First-principles data

Experiment gives BiSbSe2Te (tetradymite solid solution, R-3m) a band gap of 0.3 eV (77 K, scanning tunneling spectroscopy).
Task: estimate the GW (G0W0 from PBEsol) result for BiSbSe₂Te (space group R3m, #160) (remark: doubtful: the gap is so narrow that the bands may be crossed or inverted).
Answer: computed energy band gap 0.1 eV

Task: estimate the RPBE result for GeSi₅ (space group P3m1, #156).
Answer: computed energy band gap 0.7 eV

Q: What does r²SCAN+rVV10 give for Bi₃AsO₇ (space group P1̄, #2)?
A: The computed energy band gap is 2.4 eV.

As measured, unstrained Mo (Im-3m) has a band gap of 0 eV (a metal, no gap).
Task: estimate the RPBE result for molybdenum (space group Im3̄m, #229) (+1.5% (001) biaxial strain, out-of-plane dimension fixed).
Answer: computed energy band gap 0.0 eV

As measured, In0.5Al0.5N (alloy, wurtzite, P63mc) has an optical gap of 2.56 eV (film, sputtered on sapphire, degenerate n-type 10^20-10^21 cm-3, Burstein-Moss shifted).
Q: What does LDA give for ordered In₀.₅Al₀.₅N (space group P3m1, #156) (+2% (101̄0) biaxial strain, out-of-plane dimension fixed)?
A: The computed energy band gap is 0.9 eV.

Task: estimate the HSE06@PBE result for a 2D slab of ordered MoSe₀.₅S₁.₅ (uniaxial ε = -1.6% along the shortest lattice translation).
Answer: computed energy band gap 2.3 eV

Q: What does HSE06@PBE give for Na3HF2 (space group C2/m) (+1.6% uniaxial strain along [100], other dimensions held)?
A: The computed energy band gap is 5.3 eV.

Task: estimate the r²SCAN+D4 result for Ag₄Cu₃In₃ (space group Amm2, #38).
Answer: computed energy band gap 0.0 eV

Task: estimate the LDA+SOC result for InGa₂P₂As (space group P3m1, #156).
Answer: computed energy band gap 0.0 eV

Task: estimate the LDA result for a 2D slab of molybdenum dioxide.
Answer: computed energy band gap 1.0 eV

Q: What does r2SCAN give for ordered Ga₀.₃₇₅Al₀.₆₂₅As (space group P3m1, #156) (ε_biax = +2.4% in the (112̄0) plane)?
A: The computed energy band gap is 1.1 eV.

Q: What does PBE give for ZrMoSe₄ (space group P6̄m2, #187) (in the unit cell of ZrMoS₄)?
A: The computed energy band gap is 0.0 eV.